Calculated properties

CaSnTeO6 [No. 149] (uniaxial strain ε = +1% along [1-100]) was studied in RS-DDH, where its calculated minimum vertical band gap equals 5.888 eV.

Within HSE03, layered LiCrO2 [No. 166] (uniaxial strain ε = -1.6% along [0001]) (remark: not the ground state) is found to have a largest local magnetic moment (spin contribution) of 2.869 μ_B. In experiments on unstrained LiCrO2 (R-3m), the ordered moment is 2.68 μB (for Cr, give or take 0.13).

Within MACE-MPA-0 (machine-learned potential), PtCo2PdNi4 [No. 47] is found to have a formation energy from the elements of 0.00 eV/atom.

PbMg2Se2Te [No. 71] was studied in LDA, where its reciprocal of the direction-averaged inverse hole effective mass equals 0.141 m_0.